Simulation summary

[LDA] Zr3Ti2Ag (space group P4/mmm), (101) surface, 11.9 Å film: density of states within about 0.2 eV of the Fermi energy = 1.198 states/eV per atom
[HSE06] Ta2WAl (space group P4/mmm): density of states within about 0.2 eV of the Fermi energy = 0.399 states/eV per atom, average vF = 4.196 10⁵ m/s
[HSE06] tetragonal Ba3O2 (space group I4_1md), (110) surface plane, thickness t = 5.5 Å: density of states within about 0.2 eV of the Fermi energy = 0.383 states/eV per atom
[PBEsol] tetragonal ZrY2As3 (space group I4/mmm), (110) surface plane, thickness t = 5.6 Å: density of states within about 0.2 eV of the Fermi energy = 0.298 states/eV per atom
[r²SCAN] tetragonal Al4CuIr5 (space group P4/mmm): density of states within about 0.2 eV of the Fermi energy = 0.240 states/eV per atom
[r²SCAN] fcc nickel: density of states within about 0.2 eV of the Fermi energy = 1.282 states/eV per atom, average vF = 3.410 10⁵ m/s, spin polarization around the Fermi energy = -78.13 %, maximum atom-resolved spin moment = 0.739 μB; vs lab value: ordered moment = 0.6 μB (for Ni, reduced to saturation at 0 K)
[HSE06+D3(BJ)] Ti2Sn3SSe9 (space group Cm), sheet, 1 layer: density of states within about 0.2 eV of the Fermi energy = 0.167 states/eV per atom
[vdW-DF2] Y3Ni2AuIn3 (space group P-62m), (10-10) surface, 19.5 Å film (remark: doubtful): density of states within about 0.2 eV of the Fermi energy = 0.740 states/eV per atom